DFT results

Crystal; Space group; Functional; Volume [Å³ per atom]; experiment
Cs₂KSb; P6₃/mmc; HSE06+D3; 46.6; -
AgCuSc₂Te₄; R3m; HSE06 hybrid DFT; 27.7; -
AgCu₂O₆Sr₃; Cmcm; r2SCAN+U; 14.8; -
O₄TaW; Cmmm; r2SCAN+U; 12.0; -
CuGeLiMgTe₄; I-4; r2SCAN meta-GGA; 29.8; -
Ga₃GePd₂; P-4m2; r2SCAN meta-GGA; 17.6; -
GaNbO₄; I4₁md; HSE06 hybrid DFT; 10.8; GaNbO4 (C2): volume = 12.59 Å³/atom (diffraction)
F₂NbO₂Tl; Pc; r2SCAN+rVV10; 15.3; -
BiMnO₄Pb; Pc; r2SCAN+U; 16.1; -
AlFe₃SbTa₂; R3m; r2SCAN meta-GGA; 14.6; -
Sc4Pt4Sb3Te; P-43m; r2SCAN meta-GGA; 21.6; -
Cu₃RbSe₂; R-3m; r2SCAN+rVV10; 22.2; -